According to DFT-LDA, Ga2AlAs3 in I-4m2 has a bulk elastic modulus of 74 GPa. At the DFT (PBEsol) level, low cristobalite (SiO2) shows a lowest zone-center optical phonon frequency (negative if imaginary) of 43.92 cm⁻¹, a mean high-frequency relative permittivity of 2.252, a n∞ (orientational average) of 1.501 and a signed birefringence (nε − nω) of -0.004. When it is measured, the electronic permittivity is 2.202 (along c), the refractive index is 1.484 (low-cristobalite, at 589 nm, 298 K, synthetic, mean index, white light, immersion) and the size of the birefringence is 0.003 (α-cristobalite, single crystal, average value for the natural mineral). At the DFT (PBEsol) level, FePtNi6 in P4/mmm (+4.5% biaxial strain in the (001) plane) shows a density of states within about 0.2 eV of the Fermi energy of 1.308 states/eV per atom, a spin polarization near the Fermi level of -61.96 %, a max. atomic spin moment ms of 2.813 μ_B, an energy difference ΔE with respect to the unstrained lattice of 30.61 meV/atom and an average of the two in-plane principal stresses (tension taken as positive) of 8.476 GPa. At the DFT (PBEsol) level, cubic O6 Pb1 Ru2 Sr1 in Fm-3m (under 3 GPa) shows a spin polarization near the Fermi level of 14.78 %. At the r2SCAN meta-GGA level, monoclinic N5 Nb1 Ti4 in C2/m shows a lattice constant a of 10.04 Å, a b-axis lattice constant of 3.017 Å, a lattice parameter c of 7.423 Å, a ρ_calc of 6.019 g/cm³, a mean distance to the closest neighbouring atom of 2.108 Å and a cell angle beta (conventional cell) of 119.6 deg. According to DFT (PBEsol), trigonal Cd1 Hg1 Se2 in P3m1 (remark: doubtful) has a single-crystal elastic constant C44 of 11.69 GPa, a νH of 0.380, a polycrystalline longitudinal elastic wave velocity vl of 3.192 km/s, a vt (polycrystal) of 1.406 km/s and a θD from elastic constants of 154.4 K. At the HSE06@PBE level, trigonal Hf5 S2 Se8 in P-3m1 ((0001) plane strained biaxially by +3%) shows a calculated electronic band gap of 1.26 eV. In experiments on unstrained HfS0.4Se1.6 (alloy, CdI2-type layered hexagonal, P-3m1), the band gap is 1.35 eV (300 K, optical absorption). At the r2SCAN meta-GGA level, orthorhombic S1 Se1 Sn2 in Amm2 (remark: doubtful: it includes the strain energy of another functional's geometry) shows a formation energy from the elements of -0.43 eV per atom.